Simulation summary

compound & symmetry & method & result & measured \\
\hline
monoclinic Bi2NiS5 & P2/m & r2SCAN+rVV10 & mass density 5.96 g/cm³; energy above the lowest-energy combination of other phases 111 meV/atom; cohesive energy per atom 3.52 eV per atom; density of states at the Fermi level 0.09 per eV per atom & - \\
monoclinic Fe7O11 & C2/c & r2SCAN+U & mass density 5.17 g/cm³; energy above the lowest-energy combination of other phases 53 meV/atom & - \\
rhombohedral Al2GeSiTe6 & R-3 & r2SCAN+rVV10 & net magnetization 0.00 μB per atom & - \\
AcCoO3 & Pm-3m & r2SCAN+U & mass density 9.20 g/cm³; energy above the lowest-energy combination of other phases -64 meV/atom; density of states at the Fermi level 0.11 per eV per atom & - \\
orthorhombic InSbO4 (indium antimonate) & Cmmm & r2SCAN+rVV10 & net magnetization 0.00 μB per atom & - \\
MnAuSb & F-43m & r2SCAN+rVV10 & volume 21.7 Å³/atom & volume = 21.58 Å³/atom (diffraction) \\
Rb4NaGeO3(NH)(NH2) & P-1 & r2SCAN & mass density 3.60 g/cm³; energy above the lowest-energy combination of other phases 20 meV/atom; cohesive energy per atom 3.41 eV per atom & - \\
Cr4CH3 & R-3m & r2SCAN & mass density 5.88 g/cm³; energy above the lowest-energy combination of other phases 139 meV/atom; cohesive energy per atom 3.55 eV per atom; density of states at the Fermi level 0.38 per eV per atom & - \\
rhombohedral MnPdF4 & R-3 & r2SCAN+U+rVV10 & energy lowering from the trial's own spin structure to the most stable one found, whether collinear or non-collinear 0.7 meV per magnetic atom; stabilisation energy of non-collinear magnetic order at fixed crystal structure 0.0 meV per magnetic atom; energy lowering from the most stable collinear to a non-collinear spin structure 0.0 meV per magnetic atom; stabilisation energy of non-coplanar magnetic order with respect to the lowest-energy planar or collinear order 0.0 meV per magnetic atom; EFM − E_min (minimum over collinear and non-collinear orders) 60 meV per magnetic atom; magnetization allowing for noncollinear spins 0.37 T & - \\
triclinic WCu & P-1 & r2SCAN & net magnetization 0.00 μB per atom & - \\
monoclinic Ba2C3 & C2/m & diffusion Monte Carlo on cohesion (with LDA's fixed nodes, against r2SCAN) & DMC correction to E_coh -0.12 eV per atom & - \\
tetragonal RuSiO4 & I4_1md & r2SCAN & maximum on-site magnetic moment 0.94 μB; μ_0M_s 0.00 T; E(lowest non-FM order) − E(FM) -173 meV per magnetic atom & - \\